How well do first-principles methods describe urea (CH4ON2) (P-421m)?

C33
- calculated, r2SCAN+rVV10: 77.3 GPa
- measured: 51 GPa (298 K, adiabatic constants)
- measured: 54 GPa (293 K, adiabatic constants)

C12
- calculated, r2SCAN+rVV10: 19 GPa
- measured: 10.7 GPa (293 K, adiabatic constants)

C11
- calculated, r2SCAN+rVV10: 19.4 GPa
- measured: 11.7 GPa (293 K, adiabatic constants)

Band gap
- calculated, HISS: 7.48 eV
- calculated, TASK: 7.16 eV
- calculated, HSE06+D3: 6.69 eV
- calculated, GW (G₀W₀@HSE06): 8.41 eV
- calculated, PBE: 4.98 eV
- calculated, GLLB-SC: 8.80 eV
- calculated, HSE06: 6.65 eV
- calculated, HSE12s: 6.82 eV
- calculated, rMGGAC: 6.16 eV
- calculated, r2SCAN+rVV10: 5.50 eV
- calculated, rVV10: 4.69 eV
- calculated, LDA: 4.90 eV
- calculated, MGGAC: 6.16 eV
- calculated, r2SCAN: 5.58 eV
- measured: 6.18 eV (optical gap, optical data)

C13
- calculated, r2SCAN+rVV10: 12.1 GPa
- measured: 9.2 GPa (293 K, adiabatic constants)